Crystal; Symmetry; Theory; Result; lab value
K3AuS3; P42/mnm; HSE; calculated band gap 2.3 eV; -
MnP-type rhodium monoarsenide; -; r²SCAN; volume 16 Å³/atom; volume = 15.09 Å³/atom (diffraction)
YAu4Si2; Cmmm; r²SCAN; volume 18 Å³/atom; -
monoclinic Sn2NBr; C2/c, monoclinic; optB86b-vdW; "density 5.62 g/cm³; energy above competing phases 76 meV/atom"; -